DFT results

formula & space group & system & functional & result & measured \\
\hline
Ruddlesden–Popper Sr₃Ti₂O₇ & - & Ca_Sr (12-fold site), 1 out of 12 & DFT (PBEsol) & length of lattice vector a 3.881 Å; c-axis length 20.20 Å; doped-site bond distance d_avg, averaged over the 12 nearest neighbours 2.726 Å; relative change in volume per atom -0.427 % & - \\
CaCH₂O₃Cl & C2/m, no. 12 & - & DFT (PBEsol) & length of lattice vector a 9.774 Å; b-axis lattice constant 7.256 Å; c-axis length 6.921 Å & b = 7.38 Å (single crystal, 297 K, single-crystal X-ray diffraction, on the paper's own axes) \\
TiAu₂ & I4/mmm, no. 139 & - & DFT (PBEsol) & length of lattice vector a 3.413 Å; c-axis length 8.458 Å; density 14.89 g/cm³; mean nearest-neighbour distance 2.788 Å; shortest interatomic distance 2.788 Å & a = 3.419 Å \\
MgIn₃ & Pm3̄m, no. 221 & Cd_Mg, 1 out of 8 & DFT (PBE) & length of lattice vector a 4.670 Å; doped-site bond distance d_avg, averaged over the 12 nearest neighbours 3.319 Å; relative change in volume per atom 0.599 % & - \\
LuAP & R3c, no. 161 & - & DFT (r2SCAN) & length of lattice vector a 5.223 Å; c-axis length 12.68 Å & - \\
copper indium diselenide & R3m, no. 160 & - & DFT (PBE) & length of lattice vector a 4.157 Å; c-axis length 20.40 Å; density 5.489 g/cm³; mean nearest-neighbour distance 2.502 Å; shortest interatomic distance 2.435 Å & CuInSe2 (chalcopyrite, I-42d): density = 5.77 g/cm³ \\
ordered Hf₀.₅Zr₀.₅N & P6̄m2, no. 187 & Se_N, Se doping level: 12.5% & DFT (PBEsol) & length of lattice vector a 3.218 Å; c-axis length 5.592 Å; doped-site bond distance d_avg, averaged over the 6 nearest neighbours 2.503 Å; relative change in volume per atom 8.568 % & - \\
In₅N₂P₃ & Imm2, no. 44 & - & DFT (PBEsol) & length of lattice vector a 3.883 Å; b-axis lattice constant 19.80 Å; c-axis length 5.423 Å; density 5.536 g/cm³; mean nearest-neighbour distance 2.310 Å; shortest interatomic distance 2.179 Å & - \\